Simulation summary

- Mg₂B₂O₅ in P1̄: DFT-r2SCAN Mg-projected mean phonon frequency 327 1/cm, B-projected mean phonon frequency 911 1/cm, O-projected mean phonon frequency 530 1/cm
- RbNaS in P4/nmm: r2SCAN+rVV10 heat of formation -1.3 eV per atom
- Sr3MnTi2O9 in P-3m1: r2SCAN+U vibrational free energy at 50 K 62 meV atom⁻¹, vibrational free energy at 100 K 60 meV atom⁻¹, vibrational free energy at 200 K 51 meV atom⁻¹, vibrational free energy at 298 K 33 meV atom⁻¹, vibrational free energy at 600 K -57 meV atom⁻¹, vibrational free energy at 1000 K -232 meV atom⁻¹
- chalcopyrite CuBS₂: DFT-r2SCAN c_v at 298 K 0.562 kJ/(kg K)
- CsErZnSe₃ in Cmcm, at 300 K: r2SCAN+rVV10 cutoff frequency for 50% of the phonon heat transport 40 1/cm, cutoff frequency for 90% of the phonon heat transport 102 1/cm
- alpha-BaAlF₅: DFT-HSE06 clamped-ion dielectric permittivity ε(∞) 2.16, n 1.47, birefringence Δn 0.014, sub-bandgap reflectance 0.036, electronic part of the polarisability (α_el) 6.26 Å³ per formula unit
- Ba₂SrBN₃ in P4/mmm: HSE06 + SOC n_i at 900 K 1.8e+15 cm⁻³
- hexagonal LaCl₃ in P6₃/m: r2SCAN+rVV10 (remark: without LO-TO splitting) highest optical phonon frequency at Γ 258 1/cm; vs experiment: highest zone-centre phonon 217 cm⁻¹ (Raman scattering)
- NaLuCl4 in Pbcn: r2SCAN+rVV10 first-neighbor distance r(Lu–Cl) 2.50 Å, first-neighbor distance r(Na–Cl) 2.75 Å
- HoB₄ in P4/mbm: r2SCAN + SOC (remark: The undoped crystal's own electrons and holes change the coefficient by 10 μV/K or more up to 10²¹ per cm³ at 300 K, up to 10²¹ at 600 K and up to 10²¹ at 900 K, and the second set's often at heavier doping and lower temperature too. Those values hang on the overlap, and on giving electrons and holes the same relaxation time. r2SCAN can close a real gap) 300 K conductivity-to-relaxation-time ratio (undoped) 240 ×10¹⁸ per Ω m s, 600 K conductivity-to-relaxation-time ratio (undoped) 240 ×10¹⁸ per Ω m s, 900 K conductivity-to-relaxation-time ratio (undoped) 240 ×10¹⁸ per Ω m s
- Na3Ca3AlSb4 in P63mc: r2SCAN+rVV10 average on-site IFC (Na) 34 N/m, average on-site IFC (Ca) 53 N/m, average on-site IFC (Al) 125 N/m, average on-site IFC (Sb) 87 N/m
- LaCuTeS in P21/c, holes: r2SCAN + SOC (remark: The undoped crystal's own electrons and holes change the coefficient by 10 μV/K or more up to 10¹⁸ per cm³ at 600 K and up to 10¹⁹ at 900 K, and the second set's often at heavier doping and lower temperature too. Those values hang on the gap, and on giving electrons and holes the same relaxation time. r2SCAN usually makes a gap too narrow. HSE06 gives these bands a gap of 0.87 eV) (PF/τ)_max (300 K) 4.1 ×10¹⁰ W/(m K² s), (PF/τ)_max (600 K) 13 ×10¹⁰ W/(m K² s), (PF/τ)_max (900 K) 22 ×10¹⁰ W/(m K² s)